DFT results

When coccinite (mercury(II) iodide) is calculated with PET-OMAD-S+D3(BJ) (machine-learned potential), the atomic volume is 36 Å³/atom. Experiment gives HgI2 (P42/nmc) a volume of 39.46 Å³/atom (diffraction). When Ba2BiSbS6 in C2/m (+4.5% uniaxial strain along [100]) is calculated with PBE, the atomic volume is 28 Å³/atom. We ran HSE06@PBE on PbZn3Se2Te2 in Cm (-1.2% biaxial strain in the (010) plane) and found that its calculated band-gap energy is 1.4 eV. We ran LDA on WAg in Cmmm and found that its E_form is 0.6 eV atom⁻¹. We ran MACE-MPA-0 (machine-learned potential) on TaSbO in P21/c and found that its softest optical mode frequency at q = 0 (negative if unstable) is -45.25 cm⁻¹. When In4SbP3 in P-43m is calculated with PBE+D3(BJ), the calculated band-gap energy is 0.0 eV. When TaSiC2 in P3m1 is calculated with PET-OMAD-S (machine-learned potential), the atomic volume is 12 Å³/atom. When GeSi7 in Pm (-1.2% uniaxial strain along [001]) is calculated with PBEsol, the strain energy is 1.487 meV atom⁻¹ and the uniaxial normal stress (compression negative) is -1.917 GPa. When In2CoNiBi2 in R3m (+0.75% uniaxial strain along [0001]) is calculated with PET-OMat-S (machine-learned potential), the atomic volume is 22 Å³/atom. When cubic double perovskite MgSr2TeO6 in Fm-3m is calculated with MACE-MPA-0 (machine-learned potential), the E_form is -2.5 eV atom⁻¹. We ran HSE06 on InScN2 in P-4m2 (on the lattice of GaScN2) and found that its calculated lowest direct bandgap is 3.730 eV. When Nb2WMoO8 in Pmmm is calculated with PBE, the calculated band-gap energy is 0.0 eV. We ran PBEsol on Ni3GeSi2 in P21/m (+1% biaxial strain in the (001) plane) and found that its maximum first-shell bond length around germanium is 2.734 angstrom and its strain along the (001) plane normal is -1.088 %. We ran r2SCAN on HfGeSiO6 in P2 and found that its calculated band-gap energy is 5.1 eV. We ran optB88-vdW on Mg2LaTaO6 in R-3 and found that its calculated lowest direct bandgap is 4.406 eV. We ran vdW-DF-cx on β-tin and found that its softest optical mode frequency at q = 0 (negative if unstable) is 40.26 cm⁻¹.